1. HgWO4 (space group I41/a): SevenNet-l3i5 (machine-learned potential) lowest ω_opt(Γ) (< 0 if imaginary) 41.49 cm^-1
2. LuO6Ti2Y (space group P-3m1): DFT (PBEsol) N(E) within ~0.2 eV of E_F 0.522 states/eV per atom, spin polarization near the Fermi level 40.35 %, maximum site-projected spin moment 0.182 μB
3. FeSi2V2 (space group P4/mbm): r2SCAN+rVV10 E_f -0.40 eV atom⁻¹
4. SnPt2S4Se2 (space group P3m1), +1.5% biaxial strain in the (0001) plane: GLLB-SC computed minimum direct band gap 1.284 eV
5. CoGe3La (space group I4mm), under biaxial strain of +1% in the (001) plane: DFT (PBEsol) mean atomic volume 18.3 Å3/atom [lab value: unstrained CoGe3La (I4mm): volume = 18.67 Å³/atom (diffraction)]
6. Al3Co2Fe2Si (space group P4mm): PBEsol+DMFT computed bandgap energy 0.00 eV
7. HfZr2SiO8 (space group Pmmn): DFT (r2SCAN) harmonic mean of the directional hole effective masses 2.241 m₀, median ħω of optical transitions 9.382 eV
8. Hg2Pb2S5Sn (space group R3m): DFT (r2SCAN) D_calc 7.625 g/cm^3, nearest-neighbor distance averaged over all atoms 2.851 angstrom, lattice parameter along the a axis 4.086 angstrom, lattice parameter c 49.46 angstrom, mean S-site bond distance (CN = 6) 2.880 angstrom
9. Ge3O8Pb (space group C2/m), uniaxial [010] strain of +0.8%: DFT (r2SCAN) electron band mass 0.18 m₀
10. AuKO8S2 (space group P-1): MACE-MPA-0 (machine-learned potential) E_f -1.39 eV atom⁻¹
11. ClGaN (space group C2/m): hybrid DFT (HSE06) computed minimum direct band gap 3.844 eV
12. Ir4PdV5 (space group P4/mmm): DFT (LDA) computed bandgap energy 0.00 eV
13. Ca6Ge5Si (space group C2): DFT (r2SCAN) N(E) within ~0.4 eV of E_F 0.377 states/eV per atom
14. GaYB6N8 (space group Pmm2), at 1 GPa: r2SCAN+rVV10 lattice parameter along the a axis 2.679 angstrom, lattice parameter b 11.71 angstrom, lattice parameter c 5.016 angstrom, D_calc 3.540 g/cm^3, nearest-neighbor distance averaged over all atoms 1.524 angstrom, mean Y-site bond distance (CN = 3) 1.890 angstrom
15. PtCu3 (space group Pm-3m), -1.5% uniaxial strain along [110]: MACE-MPA-0 (machine-learned potential) total energy per atom referenced to zero strain 1.579 meV atom⁻¹, uniaxial stress (tension positive) -2.685 GPa
16. CoHfMnRh (space group F-43m): DFT (PBEsol) N(E) within ~0.2 eV of E_F 0.533 states/eV per atom, average Fermi velocity 3.121 10⁵ m/s, spin polarization near the Fermi level 8.71 %, maximum site-projected spin moment 3.427 μB
17. AgCo7 (space group Fm-3m): DFT (PBEsol) net spin moment 1.43 μB per atom
18. In4AuSb5 (space group R-3m), on the lattice of In4GaSb5: hybrid DFT (HSE06) computed bandgap energy 0.00 eV
19. C18H16O4S2 (space group P21/c), at p = 2 GPa: HSE06+D3 lattice parameter along the a axis 11.65 angstrom, lattice parameter b 8.314 angstrom, lattice parameter c 7.508 angstrom, D_calc 1.669 g/cm^3, nearest-neighbor distance averaged over all atoms 1.215 angstrom, minimum first-shell distance around O 1.348 angstrom [lab value: C18H16O4S2 (P21/c): a = 12.164, b = 8.759, c = 7.875 Å (single crystal, 293 K, single-crystal diffraction, on the paper's own axes)]
20. MoSe6SnZr (space group P3m1): DFT (r2SCAN) N(E) within ~0.2 eV of E_F 0.223 states/eV per atom
21. Cu2Se3 (space group Immm): hybrid DFT (HSE06) computed bandgap energy 0.00 eV
22. CsK2MnO4 (space group I-42m): optB86b-vdW+U+SOC net spin moment 0.25 μB per atom
23. NaAl2TaO6 (space group R-3): DFT (r2SCAN) E_f -2.98 eV atom⁻¹
24. Al3S2 (space group R-3m), with the lattice vectors of Al3Se2: BEEF-vdW N(E) within ~0.2 eV of E_F 0.205 states/eV per atom